Simulation summary

Sb4AsTe4Br (Cm, No. 8) / HSE06 (remark: doubtful: the step to a band edge, which was taken from another method's bands, may not hold here) / computed smallest direct gap: 0.347 eV
CuGaPCl(11-20) slab (R3m, No. 160), t_film = 5.8 Å / revPBE+D3(BJ) / computed smallest direct gap: 1.307 eV
InAlP2 (P3m1), (11-20) surface, 18.0 Å film / HSE06@PBE / computed smallest direct gap: 2.309 eV; vs observed: In0.5Al0.5P (zincblende random alloy, F-43m): smallest direct gap 2.6 eV (film, low-temperature optical absorption)
wolframite-type magnesium tungsten oxide(010) slab, t_film = 17.3 Å / HSE06 / computed smallest direct gap: 4.873 eV; vs observed: bulk MgWO4 (wolframite, monoclinic, P2/c): band gap 4.06 eV
SnGeSi(100) slab (Ima2, No. 46), H-terminated 6.2 Å slab / r2SCAN / computed smallest direct gap: 1.430 eV
magnesium phosphide(11-20) slab (P-3m1, No. 164), t_film = 8.3 Å / vdW-DF-cx / computed smallest direct gap: 1.038 eV; vs observed: bulk Mg3P2 (Ia-3): band gap 1.6 eV (approximate value)
In2S3 (R-3c), (10-11) surface, 5.5 Å film / PBE / computed smallest direct gap: 1.445 eV; vs observed: bulk In2S3 (β, I41/amd): smallest direct gap 2.0 eV (300 K, optical)
corundum-type indium sesquioxide (R-3c, No. 167) / HSE06 / computed smallest direct gap: 2.735 eV; vs observed: In2O3 (cubic, Ia-3): band gap 2.8 eV
Ga5As2Sb3 (Imm2) / HSEsol / computed smallest direct gap: 0.535 eV
SrSnS2(010) slab (P2_1/c, No. 14), t_film = 17.5 Å / HSE06@PBE / computed smallest direct gap: 2.213 eV
PbCaO2(100) slab (Pmma, No. 51), t_film = 9.8 Å / LAK / computed smallest direct gap: 1.747 eV
GaAlAs2, film, in (11-20) orientation,, film thickness ~10 Å, {110}-oriented with respect to the parent cubic axes, P in place of the outermost As / PBE0@PBE / computed smallest direct gap: 2.350 eV